| Formula | Space group | Case | Functional | Result | experiment |
|---|---|---|---|---|---|
| Ge₂As₂S₇ | P-1, #2 | - | hybrid DFT (HSE06) | theoretical min. direct gap 2.97 eV | - |
| MnTiGeO₅ (101) surface | Pnnm, #58 | - | r2SCAN+U | surface energy γ 0.58 J/m2 | - |
| Li₄ZnGa₂ | R-3m, #166 | - | DFT (r2SCAN) | E_hull (compound itself excluded from the hull) 47 meV atom⁻¹; Fermi-level density of states 0.18 per eV per atom | - |
| Ni₃Be₂Si₄ | Imm2, #44 | - | phonons alone in r2SCAN, at 300 K | electron mean free path λ at 300 K (r2SCAN) 6.8 nm | - |
| NaCl-type PaAs | - | - | r2SCAN, intrinsic part, bands filled at 300 K | r²SCAN intrinsic SHC for a spin current polarized along its flow direction 0 ħ/e S/cm; intrinsic spin Hall conductivity calculated with r²SCAN -299 ħ/e S/cm | - |
| CsSi₂ | P-3m1, #164 | spin-orbit: if heavy | DFT (r2SCAN) | ω_log (r2SCAN, with any SOC correction) 13.5 meV; clean-limit λL (r2SCAN, SOC-corrected where applicable) 77 nm; clean-limit coherence length (r2SCAN, with any SOC correction) 528 nm; spread of the SC gap Δ(k) over the FS (r2SCAN, incl. any SOC correction) 81 %; λ⟨ω²⟩ (r2SCAN, with any SOC correction) 216 meV² | - |
| CaOs4B4 | P42/n | - | DFT (r2SCAN) | density ρ 12.37 g/cm³; E_hull (compound itself excluded from the hull) 16 meV atom⁻¹; cohesive energy 6.91 eV atom⁻¹; Fermi-level density of states 0.69 per eV per atom | - |
| Ba₂InSbO₆ | Fm-3m, #225 | - | hybrid DFT (HSE06) | formation energy from the elements -2.20 eV atom⁻¹ | - |
| Dy₃BeZrS₇ | P6₃, #173 | - | r2SCAN+rVV10 | compression modulus 40 GPa | - |
| GeO₂ (germanium dioxide) | Pbcn, #60 | temperature: 300, grain: 20 | Boltzmann equation in PET-MAD, on a structure that the potential relaxed and DFT didn't | direction-averaged lattice thermal conductivity at 300 K from the phonon BTE with a machine-learning interatomic potential 28.53 W/(m·K); lattice thermal conductivity along the most conductive direction at 300 K from the Boltzmann transport equation with a machine-learned potential 30.59 W/(m·K); κL along the lowest-κ direction at 300 K (MLIP, BTE) 24.68 W/(m·K); ratio of κL along the most conductive direction to that along the least conductive at 300 K (Boltzmann transport, ML interatomic potential) 1.24; isotopically pure mean κL at 300 K (MLIP, BTE) 29.63 W/(m·K); average phonon linewidth-to-frequency ratio at 300 K from the Boltzmann transport equation with a machine-learned interatomic potential 0.85 % | GeO2 (P42/mnm): thermal conductivity 52.9 W/(m K) (film, 1100 nm, along c, 300 K, time-domain thermoreflectance) |
| Cs₂BiVO₆ | Pnma, #62 | - | DFT (r2SCAN) | formation energy from the elements -1.94 eV atom⁻¹ | - |
| zinc-blende magnesium selenide | - | - | DFT (r2SCAN) | compression modulus 50 GPa | MgSe (Fm-3m): bulk modulus 62.8 GPa (powder, energy-dispersive X-ray diffraction under pressure) |